First-principles data

In the lab, SnSe2 (P-3m1) shows a = 3.811, c = 6.137 Å (powder X-ray diffraction). We ran BEEF-vdW on 1T-SnSe2 [P-3m1] and found that its lattice constant a is 3.902 Å and its lattice constant c is 6.760 Å.